DFT results

Calculations on AcKSe2 (space group R-3m) with optB88-vdW yield a V/N of 34.2 Å³/atom.
With r²SCAN, we obtain for CdHg3ZnSe5 (space group Imm2) a V/N of 27.9 Å³/atom.
With HISS, we obtain for Ti2Se (space group P63/mmc) a V/N of 17.0 Å³/atom. In the lab, Ti2Se (Pnnm) shows a volume of 16.46 Å³/atom (diffraction).
Calculations on RbKS5 (space group Cm) (at 3 GPa) with r²SCAN yield a V/N of 25.4 Å³/atom.
With PBEsol, we obtain for CaZn7O8 (space group P3m1) (+2.25% biaxial strain in the (10-10) plane) a V/N of 12.5 Å³/atom.
Calculations on SrPbSe2 (space group R-3m) with r²SCAN yield a V/N of 30.4 Å³/atom.
With PET-MAD-S 1.6 (machine-learned potential), we obtain for Ag5BiF8 (space group C2/m) a V/N of 16.2 Å³/atom.
Calculations on Ag2Zn3 (space group R-3m) with r²SCAN yield a V/N of 15.2 Å³/atom.
With r²SCAN, we obtain for NiO2Zn (space group Pmmm) a V/N of 9.4 Å³/atom.
With HSE06, we obtain for potassium aluminate (space group Pna21) a V/N of 14.6 Å³/atom. Measurements on KAlO2 (Pbca) find a volume of 14.35 Å³/atom (diffraction).
With r²SCAN+rVV10, we obtain for Hg6S2Se3Te (space group P1) a V/N of 28.7 Å³/atom.
With r²SCAN+D3(BJ), we obtain for boron thiophosphate (space group I222) a V/N of 21.6 Å³/atom. In experiments on it, the volume is 22.15 Å³/atom (diffraction).
Calculations on CoCsS2 (space group Immm) (-1.2% uniaxial strain parallel to [001]) with r²SCAN yield a V/N of 29.2 Å³/atom.
Calculations on CdTe (space group R3m) with r²SCAN yield a V/N of 35.3 Å³/atom. In the lab, CdTe (F-43m) shows a volume of 34.01 Å³/atom (diffraction).
Calculations on AlISe (space group C2/m) with SevenNet-l3i5+D3(BJ) (machine-learned potential) yield a V/N of 32.0 Å³/atom.
With r²SCAN, we obtain for As2BaCu4 (space group Cmmm) (under biaxial strain of -1.2% in the (100) plane) a V/N of 18.1 Å³/atom. Experimentally, unstrained As2BaCu4 (R-3m) has a volume of 18.09 Å³/atom (diffraction).